Cs₂NiI₄ (No. 123)
functional: DFT-HSE06
theoretical smallest valence-to-conduction band separation at the same k-point: 2.52 eV

RaZn₂As₂ (No. 139)
functional: r2SCAN+rVV10
crystallographic density D_x: 7.15 g/cm³
decomposition energy (negative if stable): 6 meV atom⁻¹
crystal binding energy relative to isolated atoms: 3.01 eV atom⁻¹

BaLa₂ON₂ (No. 8)
functional: DFT-r2SCAN
magnetization M: 0.0 μB/atom

WSI (No. 216)
functional: DFT-r2SCAN
crystallographic density D_x: 8.01 g/cm³
decomposition energy (negative if stable): 76 meV atom⁻¹
crystal binding energy relative to isolated atoms: 4.57 eV atom⁻¹

spinel CdAl₂O₄
functional: a calculation of effective masses (r2SCAN on HSE06's structure, without spin-orbit coupling)
r²SCAN mean hole effective mass m_h*: 1.53 m_e
DOS effective mass of electrons m_de: 0.34 m_e
effective electron mass m_n* in the direction of lowest mass: 0.35 m_e
heaviest principal electron mass: 0.35 m_e
energy separation to the next conduction band at the CBM: 4.28 eV
valence-band DOS effective mass: 7.73 m_e

NiAs-type CuSn
functional: isotropic Eliashberg theory in PBEsol
superconducting critical temperature T_c from the isotropic Eliashberg equations: 0.0 K
measured: CuSn (amorphous, metallic glass): superconducting temperature 3 K

KMn₂SbSe (No. 12)
functional: r2SCAN+rVV10
conduction-band effective mass: 1.31 m_e

K₅Nb₃O₁₀ (No. 160)
functional: DFT-r2SCAN
formation energy: -2.5 eV atom⁻¹

CuIr₂Te₄ (No. 10)
functional: r2SCAN, for the best-conducting or the mean polarisation
remark: above a zero of ε1 at 0.74 eV that is too damped to count
ħω_p of the lowest plasmon (most conductive polarisation or polarisation average): 19.75 eV

RhTeCl (C2/m)
functional: r2SCAN+D4
static k value: 13

CsAgMoO₄ (No. 82)
functional: r2SCAN, of the electrons alone, at long wavelengths
RI: 1.758
birefringence Δn: 0.007

Zr₂TaC₃ (No. 164)
functional: phonons alone in PBEsol, at 300 K
electron λ_mfp(300 K): 7.5 nm

Al₂Si₂O₇ (No. 162)
functional: DFT-HSE06
ε_inf: 2.51
lowest optical phonon frequency at Γ: 229 cm⁻¹
wavenumber of the highest vibrational mode at the Brillouin zone center with TO–LO splitting: 1307 cm⁻¹

Mg₅ScAl₇Si₅N₁₈ (No. 1)
functional: r2SCAN, of the electrons alone, at long wavelengths
RI: 2.073

LuPd₂Sn (No. 225)
functional: DFT-r2SCAN
volume: 19 Å³ per atom
measured: volume 18.34 Å³/atom (diffraction)

CaF₂ (No. 225)
functional: DFT-r2SCAN
crystallographic density D_x: 3.22 g/cm³
decomposition energy (negative if stable): -1389 meV atom⁻¹
crystal binding energy relative to isolated atoms: 5.53 eV atom⁻¹
measured: density 3.18 g/cm³ (cubic, 293 K), cohesive energy 370 kcal/mol, or 5.35 eV per atom (total bonding energy per mole of formula units)

CsBF₄ (No. 216)
functional: DFT-r2SCAN
volume: 19 Å³ per atom
measured: CsBF4 (Pnma): volume 18.12 Å³/atom (diffraction)

GdF₃ (No. 176)
functional: r2SCAN, Reuss's bound at 300 K
B_R (300 K, r2SCAN): 64.8 GPa

YZn₂Al (No. 225)
functional: DFT-PBEsol
phonon-limited resistivity along the most conductive direction at room temperature: 23.18 μΩ-cm
resistivity anisotropy ρ_max/ρ_min: 1.00
ρ_ph(77 K) from Ziman's resistivity formula: 4.68 μΩ-cm
temperature coefficient of the phonon-limited resistivity at room temperature: 0.35 % per K
Drude relaxation time at room temperature: 10.7 fs
ħω_p (PBEsol): 4.45 eV

CsGeF₃ (No. 11)
functional: DFT-r2SCAN
magnetization M: 0.0 μB/atom

LiSb(CO3)2 (R-3), gap: HSE06, wavelength: 589, thickness: 500
functional: r2SCAN with spin-orbit coupling, by independent particles and with the shift to HSE06's gap, where absorption reaches 1 per μm
remark: by direct transitions alone, 0.13 eV above the indirect gap
threshold energy hν for an absorption coefficient of 1 per μm including the spin-orbit interaction: 4.49 eV

LiNiBeSi (No. 216)
functional: DFT-PBEsol
phonon-limited resistivity along the most conductive direction at room temperature: 7.93 μΩ-cm
resistivity anisotropy ρ_max/ρ_min: 1.00
ρ_ph(77 K) from Ziman's resistivity formula: 0.67 μΩ-cm
temperature coefficient of the phonon-limited resistivity at room temperature: 0.42 % per K
Drude relaxation time at room temperature: 12.3 fs
ħω_p (PBEsol): 7.08 eV

Ba₃SnN (No. 194)
functional: r2SCAN+rVV10
highest magnetic moment on any atom: 0.38 μ_B
magnetization: 0.06 T
absolute DOS spin polarization at E_F: 48 %
energy of the lowest non-ferromagnetic order relative to the ferromagnetic state: 7 meV per magnetic atom

CuZnSeBr (No. 59)
functional: DFT-r2SCAN
conduction-band effective mass: 0.18 m_e

Sn₂IF₃ (No. 20)
functional: DFT-r2SCAN
theoretical band gap: 2.9 eV

Nb₄W (No. 69)
functional: isotropic Eliashberg theory in PBEsol
superconducting critical temperature T_c from the isotropic Eliashberg equations: 7.3 K

Cu₂BeSiSe₄ (No. 121), temperature: 300
functional: Boltzmann equation in PET-MAD, on a structure that the potential relaxed and DFT didn't
relative coherence contribution to the lattice thermal conductivity at room temperature (BTE, machine-learned potential): 1 %
four-phonon scattering fraction for heat-carrying phonons at room temperature (BTE, MLIP): 12 %
phonon mean-free-path at a normalised accumulated thermal conductivity of 0.5 at room temperature (Peierls–Boltzmann equation, ML interatomic potential): 112.1 nm

NaBa₂TlPo₄ (No. 121)
functional: DFT-HSE06
theoretical smallest valence-to-conduction band separation at the same k-point: 1.09 eV

NaCaI₃ (No. 62)
functional: r2SCAN+rVV10
larger of the average electron and hole effective masses: 1.28 m_e
electron–hole mass asymmetry (larger mean mass divided by smaller): 1.59

YSn₂TaO₆ (No. 225)
functional: DFT-r2SCAN
DOS effective mass of electrons m_de: 0.62 m_e
effective electron mass m_n* in the direction of lowest mass: 0.29 m_e
heaviest principal electron mass: 0.29 m_e
energy separation to the next conduction band at the CBM: 1.76 eV
valence-band DOS effective mass: 1.18 m_e
effective hole mass m_h* along the direction of smallest mass: 0.49 m_e

LuBO3 (R3)
functional: DFT-HSE06
theoretical smallest valence-to-conduction band separation at the same k-point: 6.01 eV

NaSrP (No. 189)
functional: a calculation of effective masses (r2SCAN on HSE06's structure, without spin-orbit coupling)
effective hole mass m_h* along the direction of smallest mass: 0.22 m_e
largest principal effective mass of holes: 1.67 m_e
splitting between the top two valence bands at the VBM: 0.24 eV
smallest vertical gap to the next band up among states near the conduction band edge: 0.13 eV
smallest energy separation to the next band among states near the valence band maximum: 0.16 eV
direction-averaged effective mass of electrons or holes, whichever is heavier (r2SCAN): 0.53 m_e